Calculated properties

Compound & Symmetry & System & Functional & Remark & top zone-centre optical mode [cm⁻¹] & measured \\
\hline
Pd$_{2}$NiTi & #123 & under 3 GPa & PET-OMat-S (machine-learned potential) & without LO-TO splitting & 229 & - \\
Li$_{3}$NaTe$_{2}$ & #115 & - & MACE-MPA-0 (machine-learned potential) & without LO-TO splitting & 298 & - \\
In$_{2}$NP & #156 & - & r2SCAN & without LO-TO splitting & 543 & - \\
Te$_{2}$O$_{3}$F$_{2}$ & #2 & - & rVV10 & without LO-TO splitting & 661 & - \\
GaHgPdBa & #160 & - & r2SCAN & without LO-TO splitting & 164 & - \\
Pb$_{3}$CdS$_{3}$Se & #160 & - & r2SCAN & without LO-TO splitting & 242 & - \\
Ga$_{6}$Se$_{5}$S & #156 & [1$\bar{1}$00] axis strained uniaxially by +1.6% & rVV10 & without LO-TO splitting & 300 & - \\
Cu$_{2}$FeCd$_{3}$O$_{6}$ & #12 & - & PBEsol & without LO-TO splitting & 598 & - \\
alpha-Ta$_{2}$C & - & - & HSE06 & without LO-TO splitting & 678 & - \\
Pt$_{3}$Al & #221 & - & HISS & without LO-TO splitting & 224 & - \\
GaIn$_{4}$As$_{3}$Sb$_{2}$ & #160 & - & PBEsol & without LO-TO splitting & 217 & - \\
C15b SnCu$_{4}$Mg & - & - & r2SCAN & without LO-TO splitting & 311 & - \\
Hf3Fe2Ni & P4/mmm & +3% uniaxial strain along [100] & MACE-MPA-0 (machine-learned potential) & without LO-TO splitting & 197 & - \\
NiAs-type TiSe & P63/mmc & - & HSE06 & without LO-TO splitting & 279 & - \\
Ta$_{2}$K$_{3}$PO$_{9}$ & #164 & - & r2SCAN+D3(BJ)-ATM & without LO-TO splitting & 922 & - \\
AgRuMo$_{5}$Ti & #25 & - & PBEsol & without LO-TO splitting & 323 & - \\
NiV & #11 & [010] axis strained uniaxially by +0.8% & r2SCAN & without LO-TO splitting & 298 & - \\
InAl3P2As2 & Amm2 & +3.6% uniaxial strain along [100] & r2SCAN & without LO-TO splitting & 399 & - \\
Rb2Li2PtO4 & C2/m & - & PBEsol & without LO-TO splitting & 702 & - \\
CdNi$_{6}$Ta & #123 & - & PBEsol & without LO-TO splitting & 261 & - \\
InRuSc$_{2}$ & #123 & under 1 GPa & PBEsol & doubtful; without LO-TO splitting & 297 & - \\
Sc$_{2}$O$_{3}$ & #194 & fixed In$_{2}$O$_{3}$ cell & MACE-MPA-0 (machine-learned potential) & without LO-TO splitting & 549 & unstrained Sc2O3 (Ia-3): highest zone-centre phonon = 669 cm⁻¹ (powder, Raman) \\
L12 Pd$_{3}$Cr & - & +4.5% [110]/[001] shear strain & r2SCAN & not the ground state; without LO-TO splitting & 230 & - \\
ZnAu$_{2}$GeS$_{4}$ & #121 & - & SG4 & without LO-TO splitting & 349 & - \\